PBEsol predicts that tetragonal Ta4FeCo (I422) (+4.5% shear deformation between [110] and [001]) (remark: without LO-TO splitting) has a highest zone-center phonon of 313 cm⁻¹.

PET-MAD-S 1.6 (machine-learned potential) gives orthorhombic Ba2Zn4AlGaSn2 (Amm2) a volume of 24 Å³ per atom.

PET-OMAD-S (machine-learned potential) predicts that monoclinic Pb2Zn2Se3Te (Pm) has a lowest optical phonon at the zone centre (negative if imaginary) of 30.37 cm⁻¹.

PBEsol predicts that Rb2AuF (R-3m) has a bulk modulus of 18 GPa.

r2SCAN+D3(BJ) gives HfZr2S6 (R-3) (remark: without LO-TO splitting) a highest zone-center phonon of 329 cm⁻¹.

Experiment gives CdTe (F-43m) a volume of 34.01 Å³/atom (diffraction). PBEsol predicts that wurtzite CdTe has a volume of 34 Å³ per atom.

PBEsol predicts that GaAl4P4Sb (R3m) has a volume of 22 Å³ per atom.

PBEsol+D3 gives rhombohedral CsK2Cu3As2 (R-3m) (P = 4 GPa) a volume of 22 Å³ per atom.

r2SCAN gives In2AlP2As (I-4m2) (-0.8% biaxial strain in the (001) plane) a lowest optical phonon at the zone centre (negative if imaginary) of 58.61 cm⁻¹, a mean lattice thermal conductivity at 300 K of 22.60 W/(m K), a lattice thermal conductivity across the c axis at 300 K of 25.81 W/(m K) and a mean lattice thermal conductivity at 300 K with a single isotope of each element of 22.64 W/(m K).

r2SCAN+D3(BJ) gives trigonal In2Ga2S3Te (P3m1) a lowest optical phonon at the zone centre (negative if imaginary) of 19.70 cm⁻¹.

r2SCAN gives monoclinic Y3LuCo4 (Cm) a density of states within about 0.2 eV of the Fermi level of 0.939 states/eV per atom.

rMS-RPBEl predicts that orthorhombic KCd2InSe2S2 (Fmm2) (remark: doubtful: it relaxed to a cell whose proportions differ from the given one's by over 8%) has a hole mass (harmonic mean over directions) of 0.668 m_e.

HSE06 gives triclinic ZnIn3BiTe4 (P1) (remark: without LO-TO splitting) a highest zone-center phonon of 178 cm⁻¹.

PBEsol gives C15 MgZn2 (Fd-3m) a density of states within about 0.2 eV of the Fermi level of 0.230 states/eV per atom, a Drude plasma energy (mean over directions) of 6.350 eV and a resistivity times mean free path, ρλ (mean over directions) of 14.70 10⁻¹⁶ Ω m².

LDA gives tetragonal CuAl3P2Se2 (P-4m2) a bulk modulus of 85 GPa.

r2SCAN predicts that monoclinic BiInS3 (P21/m) (+1.6% equibiaxial strain in (010)) (remark: without LO-TO splitting) has a highest zone-center phonon of 291 cm⁻¹.